Calculated properties

Task: estimate the DFT (PBEsol) result for vacancy-ordered double perovskite cesium tellurium bromide.
Answer: average volume per atom 36 Å³ per atom
Measurements on Cs2TeBr6 (Fm-3m) find a volume of 35.85 Å³/atom (diffraction).

Task: estimate the DFT (PBEsol) result for monoclinic K₂N₂F [C2/m].
Answer: average volume per atom 18 Å³ per atom